When ordered InP0.2As0.8 in I-4 is calculated with GFN1-xTB (tight binding), the elastic constant C44 is 21.33 GPa, the Poisson's ratio (Hill average) is 0.369, the Vickers hardness (empirical estimate) is 2.394 GPa, the longitudinal speed of sound in a polycrystal is 3.760 km/s, the transverse speed of sound in a polycrystal is 1.711 km/s and the elastic Debye temperature is 189.7 K.
When Ge3Hf3N8 in R-3m is calculated with GGA-PBEsol, the elastic constant C44 is 98.15 GPa, the Poisson's ratio (Hill average) is 0.270, the longitudinal speed of sound in a polycrystal is 6.496 km/s, the transverse speed of sound in a polycrystal is 3.644 km/s and the elastic Debye temperature is 533.4 K.
When γ-MnSe is calculated with GGA-PBE (remark: not the ground state), the elastic constant C44 is 11.98 GPa, the largest spin moment on one atom is 4.391 μB, the Poisson's ratio (Hill average) is 0.381, the longitudinal speed of sound in a polycrystal is 4.002 km/s, the transverse speed of sound in a polycrystal is 1.756 km/s and the elastic Debye temperature is 198.7 K. In experiments on MnSe (cubic, Fm-3m), the Debye temperature is 360 K.
When chalcopyrite CdSnAs2 in I-42d is calculated with PBE+D3(BJ), the elastic constant C44 is 30.65 GPa, the Poisson's ratio (Hill average) is 0.311, the longitudinal speed of sound in a polycrystal is 3.860 km/s, the transverse speed of sound in a polycrystal is 2.020 km/s and the elastic Debye temperature is 219.9 K. As measured, it has a transverse speed of sound of 2.06 km/s and a Debye temperature of 223 K (from elastic constants).
When Ga2InO6Sc in P-3m1 is calculated with MACE-MPA-0 (machine-learned potential), the elastic constant C44 is 96.17 GPa, the Poisson's ratio (Hill average) is 0.305, the longitudinal speed of sound in a polycrystal is 6.875 km/s, the transverse speed of sound in a polycrystal is 3.642 km/s and the elastic Debye temperature is 534.0 K.
We ran MACE-MPA-0 (machine-learned potential) on CaMoO2S in P4/mmm and found that its elastic constant C44 is 12.73 GPa and its Poisson's ratio (Hill average) is 0.322.
When NNb in Fm-3m is calculated with r²SCAN, the elastic constant C44 is 73.58 GPa, the Poisson's ratio (Hill average) is 0.328, the longitudinal speed of sound in a polycrystal is 7.725 km/s, the transverse speed of sound in a polycrystal is 3.910 km/s and the elastic Debye temperature is 591.7 K. In the lab, it shows a C44 of 117 GPa (295 K, neutron scattering), a Poisson's ratio of 0.26 (sound velocity) and a Debye temperature of 363 K (calorimetric, heat capacity). In the lab, NNb (hexagonal epsilon-NNb, P63/mmc) shows a longitudinal speed of sound of 8.77 km/s (ceramic, 300 K, ultrasonic interferometry) and a transverse speed of sound of 4.91 km/s (ceramic, 300 K, ultrasonic interferometry).
We ran GGA-PBE on rutile SnO2 in P42/mnm (started as Pnnm) and found that its elastic constant C44 is 84.57 GPa and its energy relative to the rutile structure is -0.01 meV/atom. Experimentally, it has a C44 of 103.1 GPa (single crystal, 300 K).
We ran PET-MAD-S 1.6 (machine-learned potential) on trigonal Se in P3221 and found that its elastic constant C44 is 7.17 GPa and its Poisson's ratio (Hill average) is 0.250. Measurements on Se (P3221) find a C44 of 14.9 GPa (hexagonal, single crystal, 300 K) and a Poisson's ratio of 0.27.
We ran PET-OMat-S (machine-learned potential) on MgCo4O5 in I-4m2 and found that its elastic constant C44 is 61.08 GPa.
We ran rVV10 on CsCl-type AuMg and found that its elastic constant C44 is 45.07 GPa, its Poisson's ratio (Hill average) is 0.339, its longitudinal speed of sound in a polycrystal is 3.459 km/s, its transverse speed of sound in a polycrystal is 1.709 km/s and its elastic Debye temperature is 216.7 K.
We ran SevenNet-l3i5 (machine-learned potential) on N3TaW2 in P-6m2 and found that its elastic constant C44 is 114.7 GPa, its Poisson's ratio (Hill average) is 0.351, its longitudinal speed of sound in a polycrystal is 5.736 km/s, its transverse speed of sound in a polycrystal is 2.744 km/s and its elastic Debye temperature is 421.3 K.
We ran r²SCAN on F2STi in P4/mmm and found that its elastic constant C44 is 37.71 GPa, its Poisson's ratio (Hill average) is 0.274, its longitudinal speed of sound in a polycrystal is 8.003 km/s, its transverse speed of sound in a polycrystal is 4.467 km/s and its elastic Debye temperature is 570.4 K.
We ran EAM (force field) on CoFeNiPd in P4mm and found that its elastic constant C44 is 104.2 GPa and its Poisson's ratio (Hill average) is 0.371.
When stishovite (O2Si) in P42/mnm is calculated with PET-OMat-S (machine-learned potential), the elastic constant C44 is 228.8 GPa, the Poisson's ratio (Hill average) is 0.204, the longitudinal speed of sound in a polycrystal is 11.30 km/s, the transverse speed of sound in a polycrystal is 6.892 km/s and the elastic Debye temperature is 1131 K. Experiment gives it a C44 of 258 GPa (single crystal, Brillouin scattering), a Poisson's ratio of 0.204 (ultrasonic sound velocities), a longitudinal speed of sound of 11.92 km/s (stishovite, 300 K), a transverse speed of sound of 7.16 km/s (stishovite, 300 K) and a Debye temperature of 1183 K (single crystal, from elastic constants, mean sound speed from measured single-crystal elastic constants).
We ran SevenNet-0 (machine-learned potential) on CoPtSi2W8 in P422 and found that its elastic constant C44 is 65.80 GPa.